Calculated properties

Crystal & Symmetry & Theory & Remark & Result & measured \\
\hline
SrCu & P63/mmc & rev-vdW-DF2 & - & net spin moment 0.00 Bohr magnetons per atom & - \\
NiAs-type CoSb & P63/mmc & PBEsol & - & net spin moment 0.00 Bohr magnetons per atom & - \\
Sc2Se3 & #12 & r2SCAN & - & density ρ 4.49 g/cm³; energy relative to the most stable decomposition products -98 meV/atom; cohesive energy (E_coh) 5.10 eV atom⁻¹ & Sc2Se3 (Fddd): cohesive energy 4.91 eV per atom (heats of formation); Sc2Se3 (Sc2S3 type, orthorhombic, Fddd): density 4.55 g/cm³ (298 K) \\
PtBr2 & Pnnm & rev-vdW-DF2 & - & net spin moment 0.00 Bohr magnetons per atom & - \\
Ca2MgMoO6 & P21/c & r2SCAN+U & - & enthalpy of formation -2.87 eV atom⁻¹ & - \\
La2Hf3O9 & Pmc21 & r2SCAN & without LO-TO splitting & ω_max(Γ) 828 1/cm & - \\
CoHf6Te2 & #189 & r2SCAN+rVV10 & - & enthalpy of formation -0.50 eV atom⁻¹ & - \\
CaRuGe & P4/nmm & PBEsol & - & net spin moment 0.00 Bohr magnetons per atom & - \\
2H-CuO2Sc & - & r2SCAN+rVV10 & - & EFG asymmetry parameter η at Sc 0.00; ⁴⁵Sc quadrupolar coupling constant C_Q 19.99 MHz & - \\
beta-BiI & #12 & r2SCAN+rVV10 & - & enthalpy of formation -0.33 eV atom⁻¹ & formation enthalpy -13.33 kcal/mol (298 K) \\
CuSbSe3Sn & #31 & r2SCAN & - & average volume per atom 27.3 Å³/atom & - \\
BaF6LuNa & #149 & r2SCAN & - & average volume per atom 17.9 Å³/atom & - \\
AsPS3 & #5 & derived from perturbation theory for the dielectric response (r2SCAN) & - & in-plane birefringence Δn 0.285 & - \\
SiTa4Te4 & #124 & r2SCAN+rVV10 & - & density ρ 7.87 g/cm³; energy relative to the most stable decomposition products 19 meV/atom; cohesive energy (E_coh) 5.91 eV atom⁻¹; Fermi-level density of states 0.12 per eV per atom & - \\
La2NiPd5 & #123 & r2SCAN & - & average volume per atom 18.1 Å³/atom & - \\
β-Cl2Mg & #164 & r2SCAN+rVV10 & - & average volume per atom 22.1 Å³/atom & volume 22.68 Å³/atom (diffraction) \\